## Mo2InGaO8 in Imm2, +1.5% shear strain between [001] and [010]
HSE results
net moment: 0.17 μB/atom

## TaNb5Co4Ni2 in Imm2
GGA-PBEsol results
net moment: 0.03 μB/atom

## CsUCuSe₃ in Cmcm, #63, (100) in-plane biaxial strain of +1.5%, no out-of-plane cell relaxation
GGA-PBEsol results
net moment: 0.33 μB/atom

## Ti₂Ag₃ in I4/mmm, #139
revTPSS results
net moment: 0.38 μB/atom

## Ba2MnAl2O6 in R-3m
DFT-LDA results
net moment: 0.45 μB/atom

## YTiF₆ in Fm3̄m, #225, +0.5% biaxial strain parallel to (110)
WC results
net moment: 0.12 μB/atom

## Ni₂Cu₃ in Immm, #71, -1% biaxial strain parallel to (100)
HSE results
net moment: 0.34 μB/atom

## Mn3Co4Pb in P4/mmm
r²SCAN results
net moment: 1.77 μB/atom

## Mn₂Ge in P6₃/mmc, #194, FM ordering
optB88-vdW results
net moment: 1.42 μB/atom

## K₂BaMnV₂O₈ in P3̄m1, #164, (112̄0) in-plane biaxial strain of +2%, no out-of-plane cell relaxation
HSE results
net moment: 0.36 μB/atom

## TiNb₃S₄Se₄ in P3m1, #156, under an applied pressure of 4.5 GPa
r2SCAN+D3(BJ)-ATM results
net moment: 0.21 μB/atom

## UCuAs2 in P4/nmm
HISS results
net moment: 0.54 μB/atom
experiment: saturation moment per atom 0.3175 μB (single crystal, magnetisation)

## TiVSTe₃ in P3m1, #156, constrained to the TiTaSTe₃ lattice
r2SCAN+rVV10 results
net moment: 0.24 μB/atom

## C₁₂H₂₀CoN₂O₁₂ in C2/m, #12
HSE results
net moment: 0.06 μB/atom

## manganous oxide in R3̄m, #166, -3.6% biaxial strain parallel to (0001)
LDA+U results
net moment: 0.00 μB/atom

## Mn₂Rh₃Sb in P3̄m1, #164
PBEsol+SOC results
net moment: 1.55 μB/atom

## mercury chromite in I4₁/amd, #141
HLE17 results
net moment: 0.00 μB/atom

## ZrMoSe₂Te₂ in P2/m, #10
DFT-LDA results
net moment: 0.00 μB/atom

## L10 CoPt in P4/mmm, #123, strained +3.38% in shear between [100] and [001]
r²SCAN results
net moment: 1.22 μB/atom
experiment: unstrained CoPt (P4/mmm): net moment 1.2 μB/atom

## TiMoZrS₃Se₃ in R3, #146
vdW-DF-C09 results
net moment: 0.13 μB/atom

## CuAu-I-type PtMn, +1% biaxial strain parallel to (100)
GGA-PBEsol results
net moment: 0.00 μB/atom

## Co21Ga2B6 in Fm-3m, at 8 GPa
GGA-PBEsol results
net moment: 0.64 μB/atom

## CsCrSe₂ in R3̄m, #166
HSE results
net moment: 0.75 μB/atom

## DyLi₂Pb in Fm3̄m, #225, constrained to the DyPd₂Pb lattice
PBEsol+U results
net moment: 1.02 μB/atom